| crystal | space group | system | lab value | functional | remark | result |
|---|---|---|---|---|---|---|
| Li2Ta2Se3S | P3m1 | - | - | r²SCAN | - | elastic modulus C13 37.10 GPa; elastic modulus C33 122.1 GPa; elastic modulus C44 45.38 GPa; ν_VRH 0.218; aggregate compressional wave velocity VP 4.470 km/s; transverse sound velocity vt of the polycrystalline aggregate 2.685 km/s |
| VZn5Ag2 | I4/mmm | - | - | GGA-PBEsol | - | elastic modulus C13 92.89 GPa; elastic modulus C33 153.1 GPa; elastic modulus C44 67.01 GPa; max. atomic spin moment ms 0.655 μ_B; ν_VRH 0.322; aggregate compressional wave velocity VP 4.610 km/s |
| GdPdSn | P-62m, #189 | - | - | GGA-PBEsol | - | elastic modulus C13 83.34 GPa; elastic modulus C33 133.6 GPa; elastic modulus C44 58.63 GPa; max. atomic spin moment ms 7.002 μ_B; ν_VRH 0.302; aggregate compressional wave velocity VP 4.081 km/s |
| SnB2O3F2 | P31m, #157 | - | - | GGA-PBEsol | - | elastic modulus C13 15.06 GPa; elastic modulus C33 63.47 GPa; elastic modulus C44 27.18 GPa; ν_VRH 0.202; aggregate compressional wave velocity VP 5.332 km/s; transverse sound velocity vt of the polycrystalline aggregate 3.260 km/s |
| LaVS4 | I41/a | - | - | optPBE-vdW | - | elastic modulus C13 48.31 GPa; elastic modulus C33 80.68 GPa; elastic modulus C44 18.52 GPa; ν_VRH 0.376; aggregate compressional wave velocity VP 4.754 km/s; transverse sound velocity vt of the polycrystalline aggregate 2.117 km/s |
| Cd2GeO4 | I4/mmm, #139 | - | - | BEEF-vdW | - | elastic modulus C13 121.2 GPa; elastic modulus C33 236.1 GPa; elastic modulus C44 61.47 GPa; median energy of optical transitions 6.446 eV; ν_VRH 0.316; aggregate compressional wave velocity VP 5.615 km/s |
| TiAl3-type Pd3In | - | - | - | GGA-PBEsol | - | elastic modulus C13 160.9 GPa; elastic modulus C33 204.6 GPa; elastic modulus C44 87.47 GPa; ν_VRH 0.361; aggregate compressional wave velocity VP 4.600 km/s; transverse sound velocity vt of the polycrystalline aggregate 2.145 km/s |
| SrAuO2 | R-3m, #166 | - | - | r²SCAN | - | elastic modulus C13 57.80 GPa; elastic modulus C33 142.0 GPa; elastic modulus C44 6.57 GPa; ν_VRH 0.400; aggregate compressional wave velocity VP 3.485 km/s; transverse sound velocity vt of the polycrystalline aggregate 1.426 km/s |
| ordered Mg0.5Cd0.5Se | P-4m2, #115 | - | - | GGA-PBEsol | - | elastic modulus C13 44.32 GPa; elastic modulus C33 59.29 GPa; elastic modulus C44 22.26 GPa; ν_VRH 0.363; aggregate compressional wave velocity VP 3.948 km/s; transverse sound velocity vt of the polycrystalline aggregate 1.832 km/s |
| AlBN2 | P3m1, #156 | - | - | GGA-PBEsol | - | elastic modulus C13 115.0 GPa; elastic modulus C33 639.5 GPa; elastic modulus C44 118.6 GPa; ν_VRH 0.264; empirical Vickers hardness estimate 21.41 GPa; aggregate compressional wave velocity VP 11.53 km/s |
| Ta2ZnC | R-3m, #166 | constrained to the Mo2ZnC lattice | - | r²SCAN | - | elastic modulus C13 172.8 GPa; elastic modulus C33 373.9 GPa; elastic modulus C44 145.5 GPa; ν_VRH 0.301; aggregate compressional wave velocity VP 5.548 km/s; transverse sound velocity vt of the polycrystalline aggregate 2.961 km/s |
| Li2CdSnS4 | I-42m | - | - | GGA-PBEsol | - | elastic modulus C13 32.34 GPa; elastic modulus C33 45.77 GPa; elastic modulus C44 19.98 GPa; ν_VRH 0.328; aggregate compressional wave velocity VP 4.217 km/s; transverse sound velocity vt of the polycrystalline aggregate 2.134 km/s |
| Ac2NOCl | P3m1, #156 | - | - | r²SCAN | - | elastic modulus C13 36.27 GPa; elastic modulus C33 76.00 GPa; elastic modulus C44 30.42 GPa; ν_VRH 0.303; aggregate compressional wave velocity VP 3.725 km/s; transverse sound velocity vt of the polycrystalline aggregate 1.980 km/s |
| VCu | P4/mmm, #123 | - | - | GGA-PBEsol | - | elastic modulus C13 161.8 GPa; elastic modulus C33 253.6 GPa; elastic modulus C44 119.8 GPa; ν_VRH 0.384; aggregate compressional wave velocity VP 5.643 km/s; transverse sound velocity vt of the polycrystalline aggregate 2.451 km/s |
| Ba4PbO5 | I4/m | - | - | GGA-PBEsol | - | elastic modulus C13 50.63 GPa; elastic modulus C33 141.6 GPa; elastic modulus C44 33.15 GPa; ν_VRH 0.299; aggregate compressional wave velocity VP 4.354 km/s; transverse sound velocity vt of the polycrystalline aggregate 2.332 km/s |
| KIrSe2 | P-3m1, #164 | - | - | GAM | - | elastic modulus C13 25.60 GPa; elastic modulus C33 74.73 GPa; elastic modulus C44 23.29 GPa; ν_VRH 0.253; aggregate compressional wave velocity VP 3.728 km/s; transverse sound velocity vt of the polycrystalline aggregate 2.144 km/s |
| 9R-ZnS | R3m, #160 | - | ZnS (F-43m): Poisson's ratio 0.32 (295 K, Voigt-Reuss-Hill average of measured elastic constants), transverse speed of sound 2.78 km/s (from the shear modulus and density); ZnS (sphalerite, F-43m): longitudinal speed of sound 5.38 km/s | GGA-PBEsol | - | elastic modulus C13 46.42 GPa; elastic modulus C33 148.0 GPa; elastic modulus C44 29.08 GPa; ν_VRH 0.310; aggregate compressional wave velocity VP 5.438 km/s; transverse sound velocity vt of the polycrystalline aggregate 2.855 km/s |
| Cr7Ir | P4/mmm, #123 | - | - | GGA-PBEsol | doubtful | elastic modulus C13 159.2 GPa; elastic modulus C33 380.5 GPa; elastic modulus C44 115.4 GPa; max. atomic spin moment ms 0.709 μ_B; ν_VRH 0.284; aggregate compressional wave velocity VP 6.413 km/s |
| Pt2PdNi3 | P3m1, #156 | - | - | r²SCAN | - | elastic modulus C13 130.7 GPa; elastic modulus C33 344.4 GPa; elastic modulus C44 72.16 GPa; max. atomic spin moment ms 1.099 μ_B; ν_VRH 0.318; aggregate compressional wave velocity VP 4.840 km/s |
| Y2Pd2O5 | P42/m, #84 | - | - | r²SCAN | - | elastic modulus C13 104.5 GPa; elastic modulus C33 342.5 GPa; elastic modulus C44 31.14 GPa; ν_VRH 0.357; aggregate compressional wave velocity VP 5.671 km/s; transverse sound velocity vt of the polycrystalline aggregate 2.675 km/s |
| Mn3Pb | P63/mmc, #194 | at 2 GPa | - | GGA-PBEsol | - | elastic modulus C13 102.9 GPa; elastic modulus C33 285.1 GPa; elastic modulus C44 62.39 GPa; max. atomic spin moment ms 1.585 μ_B; ν_VRH 0.312; aggregate compressional wave velocity VP 4.506 km/s |
| Mn2NiAl3 | P4/mmm, #123 | - | - | GGA-PBEsol | - | elastic modulus C13 124.6 GPa; elastic modulus C33 157.4 GPa; elastic modulus C44 136.1 GPa; max. atomic spin moment ms 2.138 μ_B; ν_VRH 0.261; aggregate compressional wave velocity VP 6.856 km/s |
| PuIr3B2 | P6/mmm | - | - | GGA-PBEsol | - | elastic modulus C13 206.3 GPa; elastic modulus C33 426.8 GPa; elastic modulus C44 158.2 GPa; max. atomic spin moment ms 4.798 μ_B; ν_VRH 0.284; aggregate compressional wave velocity VP 5.064 km/s |
| Ga6Se5S | P3m1, #156 | - | - | r2SCAN+D3(BJ) | - | elastic modulus C13 23.05 GPa; elastic modulus C33 18.75 GPa; elastic modulus C44 10.75 GPa; ν_VRH 0.273 |